First-principles data

With r2SCAN+U+rVV10, we obtain for MnFeCl6 (P31) a density of 3.16 g/cm³ and an energy above competing phases of 79 meV/atom.
Calculations on Fe1 La3 O1 (#221) with r2SCAN meta-GGA yield a volume of 25.3 Å³/atom.
Calculations on Al1 Ba1 F6 Li1 (#216) with r2SCAN0 yield a volume of 13.0 Å³/atom. Measurements on Al1 Ba1 F6 Li1 (P21/c) find a volume of 12.84 Å³/atom (296 K, diffraction).
Calculations on CaTa2O6 (C2/c) with r2SCAN meta-GGA yield a computed band gap of 3.03 eV. When CaTa2O6 (phase not stated) is measured, the band gap is 4.0 eV.
With r2SCAN+U, we obtain for layered LiVO2 a shear modulus of 82 GPa and a Young's modulus of 203 GPa.
Calculations on Zn2Be3Si5N10 (P1) with r2SCAN meta-GGA yield a computed band gap of 5.05 eV.
Calculations on Cr2 Mn1 Nb1 O8 (#44) with r2SCAN+U yield a density of 5.19 g/cm³, an energy above competing phases of 25 meV/atom and a states at Fermi level of 0.11 per eV per atom.
With GGA-PBE, we obtain for rock-salt PdH a net magnetic moment of 0.00 μB/atom.
With r2SCAN meta-GGA, we obtain for Cr1 Ni1 Rh1 (#65) a density of 9.41 g/cm³, an energy above competing phases of 40 meV/atom, a cohesive energy of 4.59 eV/atom and a states at Fermi level of 1.11 per eV per atom.
With r2SCAN meta-GGA, we obtain for Cs1 Mn1 P1 (#129) a largest atomic moment of 3.91 μB, a magnetisation of 0.00 T and a lead of parallel spins over the best other order of -417 meV per magnetic atom. Experimentally, it has an ordered moment of 3.55 μB (for Mn, at 5 K, by neutron diffraction, on a powder).
With r2SCAN+U, we obtain for Ba1 Mn1 O2 (#33) a volume of 18.1 Å³/atom.
With r2SCAN+rVV10, we obtain for Rb2SnTeO6 (P-31c) a bulk modulus of 75 GPa.
With r2SCAN meta-GGA, we obtain for B3 Cr5 Re1 (#46) a formation energy of -0.24 eV/atom.
With GGA-PBE, we obtain for Cl6 Fe1 Rb2 (#139) a formation energy of -1.29 eV/atom.
With r2SCAN+rVV10, we obtain for Cl2 Pd1 (#84) a volume of 23.7 Å³/atom. Experimentally, Cl2 Pd1 (Pnnm) has a volume of 23.33 Å³/atom (diffraction).
Calculations on 2H-NbSe2 with r2SCAN+rVV10 (remark: the magnetic order is undecided) yield a largest atomic moment of 0.55 μB, a magnetisation of 0.15 T, a size of the spin polarisation at Fermi level of 58 % and a lead of parallel spins over the best other order of 1 meV per magnetic atom.